Simulation summary

MnF3 [C2/c] by r²SCAN+U → ratio of bulk modulus to shear modulus 1.12, speed of longitudinal sound waves 3.95 km s⁻¹, transverse acoustic velocity 2.52 km s⁻¹, average sound velocity 2.77 km s⁻¹, ΘD 354 K, minimum lattice thermal conductivity κ_min 0.92 W/m·K
tetragonal CaMnSn [P4/nmm] by r2SCAN → volume 25.1 Å³ per atom; vs measured: volume 25.16 Å³/atom (diffraction)
tetragonal ordered LaPt2Sn0.5Ge1.5 [P-4m2] by r2SCAN → real part of the relative permittivity at 633 nm -2.2, imaginary relative permittivity (2nk) at 633 nm 14
tetragonal SrCu4Zn9 [I4/mcm] by r2SCAN → DOS at the Fermi level 0.41 per eV per atom
trigonal Cm2SiAt2 [P-3m1] by r²SCAN+rVV10 → volume 35.1 Å³ per atom
monoclinic Mg2AgGa2Al2 [C2/m] by r2SCAN → elastic modulus c44 16.0 GPa, elastic modulus c55 30.7 GPa, elastic modulus c66 6.5 GPa, elastic modulus c15 16.8 GPa, elastic modulus c25 0.4 GPa, elastic modulus c35 4.3 GPa
hexagonal MnIrGe [P-62m] by r2SCAN → shear elastic modulus 62.3 GPa, E 166 GPa, Poisson ratio 0.33, ρ 12 g cm⁻³, bulk modulus B 156 GPa, universal elastic anisotropy index 0.38
SrB2S4 [Cccm] by r2SCAN → B NQCC (absolute value) 0.106 MHz, highest-frequency B NQR line 0.053 MHz
hexagonal Ba4Ge3S9Cl2 [P6_3] by r²SCAN+rVV10 → electron DOS effective mass 0.83 mₑ, effective conduction band density of states (300 K) 1.9e+19 cm^-3, energy separation between the two lowest conduction bands 0.22 eV, hole effective mass 8.2 mₑ, hole DOS effective mass 12 mₑ, valence-band effective DOS at room temperature 1.1e+21 cm^-3
tetragonal ScPd7Si2 [I4/mmm] by r2SCAN → theoretical Eg 0.00 eV
hexagonal Th2ScB6C3 [P6/mmm] by r2SCAN → resistivity × MFP, worst axis 16.7 ×10⁻¹⁶ Ω m²
monoclinic Na3DyY2S6 [C2/m] by r2SCAN → effective mass of electrons along the crystallographic a axis 0.51 mₑ, me* along b 0.51 mₑ, me* (⊥ ab) 0.73 mₑ
tetragonal ordered Hf0.5Ti1.5Zn [P4/mmm] by r2SCAN → resistivity × MFP, worst axis 41.5 ×10⁻¹⁶ Ω m², degree of transport spin polarisation -7 %
Tl2AgCuBr6 [P21/c] by r²SCAN+U+rVV10 → Vzz(Tl) 3.64 ×10²¹ V/m², EFG asymmetry parameter η at the Tl site 0.97, Vzz(Ag) -1.97 ×10²¹ V/m², EFG asymmetry parameter η at the Ag site 0.21, Vzz(Cu) -4.72 ×10²¹ V/m², EFG asymmetry parameter η at the Cu site 0.02
monoclinic ordered LaIn0.5Al0.5O3 [P2_1/c] by r2SCAN → E_form -3.17 eV per atom
tetragonal SrFeRhP2 [I-4m2] by r2SCAN → Sr-4d N(EF) per eV per Sr atom 0.42, Fe-3d N(EF) per eV per Fe atom 1.65, Rh-4d N(EF) per eV per Rh atom 0.90, P-3p N(EF) per eV per P atom 0.40